DFT results

According to PBE+D3(BJ), a (010)-oriented surface of orthorhombic cesium lead bromide (9.1 Å slab) has an electron affinity (EA) of 2.5 eV.

According to PBEsol, a (10-10)-oriented surface of hexagonal-diamond germanium (H-passivated thin film, t = 10.4 Å) has a surface energy referenced to the bulk and molecular H2 of 0.332 J/m2.

At the PBEsol level, a (100)-oriented surface of pyrite palladium diselenide (9.3 Å slab) shows a mean nearest-neighbour distance of 2.451 Å, a film thickness t from the outermost nuclear positions of 7.705 Å and a shortest interatomic distance d_min of 2.387 Å.

According to PBEsol, a Cl atom occupying a S lattice site in zinc-blende ZnS (substitution level 1/16) (remark: doubtful) has a substitution energy E_sub of 1.7 eV.

At the optB88-vdW level, CaCuO2 [P4/mmm] shows a density of states within about 0.4 eV of the Fermi energy of 0.166 states/eV per atom.

According to rVV10+SOC, a sheet of TiPtSe2Te2 [P3m1] (1 layer) has a density of states within about 0.2 eV of the Fermi energy of 0.402 states/eV per atom.

At the PBEsol level, LiAgCl2 [#123] shows an a of 3.777 Å, a lattice parameter c of 5.343 Å, a ρ_calc of 4.046 g/cm3, a mean nearest-neighbour distance of 2.671 Å and a shortest interatomic distance d_min of 2.671 Å.

According to HSE06@PBE, ordered Ga0.25Al0.75P0.25Sb0.25As0.5 [#38] has a theoretical largest gap near EF of 1.266 eV and a theoretical electronic gap between occupied and empty levels of 1.266 eV.

As measured, Na2S (Fm-3m) has a volume of 23.39 Å³/atom (diffraction). At the r2SCAN level, antifluorite sodium sulfide [#225] shows a V/N of 23 Å3/atom.

At the PBE level, a (11-20)-oriented surface of BAlAsSb [#160] (5.8 Å slab) shows an electron work function of 4.9 eV.

According to WC, selenium (Se) [#55] has a density of states within about 0.4 eV of the Fermi energy of 0.499 states/eV per atom.

According to PET-OMat-S (machine-learned potential), CoCu [#12] has a V/N of 11 Å3/atom.

According to r2SCAN, a Mn atom occupying a Fe lattice site in FeCo2B [#62] (25% Mn substitution) has a density of states within about 0.4 eV of the Fermi energy of 0.614 states/eV per atom, a spin polarization near EF of -54.07 %, a cell spin magnetic moment of 21.97 Bohr magnetons and a max. atomic spin moment ms of 3.199 Bohr magnetons.

According to PBEsol, ordered W0.6Mo0.4 [#12] has an a of 12.95 Å, a b lattice parameter of 4.452 Å, a lattice parameter c of 2.719 Å, a ρ_calc of 15.90 g/cm3, a mean nearest-neighbour distance of 2.718 Å and a β (conventional cell) of 98.03 deg.

According to rev-vdW-DF2, an Al atom occupying a Ge lattice site (site 3 of 3) in a sheet of germanium arsenide (GeAs) (8.33% Al substitution) has an electron work function of 5.3 eV.

At the LDA level, a Ge atom occupying a P lattice site in ordered AlP0.25As0.75 [#25] (1-in-4 doping, with -2.4% equibiaxial strain parallel to (001)) (remark: doubtful: it includes the strain energy of another functional's geometry) shows a substitution energy E_sub of 2.2 eV.

According to SevenNet-l3i5 (machine-learned potential), a P atom occupying a N lattice site in wurtzite gallium nitride (substitution level 1/18) has a substitution energy E_sub of 2.6 eV.

At the HSE06 level, Li4PH [#15] shows a theoretical largest gap near EF of 1.845 eV and a theoretical electronic gap between occupied and empty levels of 1.845 eV.

According to LDA, CuAl2S4 [#160] has a density of states within about 0.2 eV of the Fermi energy of 0.243 states/eV per atom.

According to optB88-vdW, Ni3P2Cl2 [#12] has a density of states within about 0.2 eV of the Fermi energy of 0.472 states/eV per atom.

In experiments on SiO2 (amorphous), the mean surface energy is 0.26 J/m² (296 K, total surface energy (enthalpy), heat of solution). At the PBE+D3 level, a (110)-oriented surface of stishovite (silica) [#136] (5.9 Å slab) (remark: doubtful: it includes the strain energy of another functional's geometry) shows a surface energy per unit area of 1.4 J/m2.

At the LDA level, a two-dimensional (2D) nanosheet of ordered WS1.5Se0.5 [#31] (thickness 1 layer) shows a theoretical lowest direct band-gap energy E_dir of 1.836 eV.

According to PBE, a (11-20)-oriented surface of MoSiC2 [#186] (7.8 Å slab) has an electron work function of 4.6 eV.

Measurements on bulk La (Fm-3m) find a band gap of 0 eV (a metal, no gap). According to PBE+D3(BJ), the (0001) surface of hcp La [P63/mmc] (15.2 Å film) has a theoretical band gap Eg of 0.0 eV.

As measured, CsCl (Pm-3m) has an ionisation energy of 7.71 eV (photoelectric threshold). According to PBE+D4, a (110)-oriented surface of cesium chloride (CsCl) [#221] (11.2 Å slab) has an IP of 5.2 eV.

At the HSE06 level, a (0001)-oriented surface of β-silicon nitride [#176] (7.3 Å slab) shows an IP of 6.6 eV.

According to PBE, a neutral Nb-on-Ta antisite in TaNbC [P3m1] (27-atom cell) has an average outward relaxation of the first-neighbor shell around the defect of 0.007 Å and a maximum host-atom displacement Δr_max of 0.007 Å.

According to LDA, ordered InAl0.5Ga0.5O3 [#146] has an excess enthalpy over a mechanical mixture of R32 InGaO3 and R32 InAlO3 of -1.627 meV per atom.

According to PBEsol, a neutral Al-on-Ga antisite in a sheet of GaAlTe2 (under -0.8% of biaxial strain in its plane, 36-atom cell, from the pure elements) has a formation enthalpy of 0.0 eV.

At the r2SCAN level, TiTaSi2 [#187] shows a density of states within about 0.4 eV of the Fermi energy of 0.460 states/eV per atom.

Experimentally, TiO2 (phase not stated) has an electron affinity of 3.9 eV. According to PBE, a (001)-oriented surface of titanium dioxide (TiO2) [#62] (4.5 Å slab) has an electron affinity (EA) of 4.2 eV.

According to r2SCAN+rVV10, NbW2MoS8 [P-6m2] has an a of 3.212 Å and a lattice parameter c of 24.76 Å.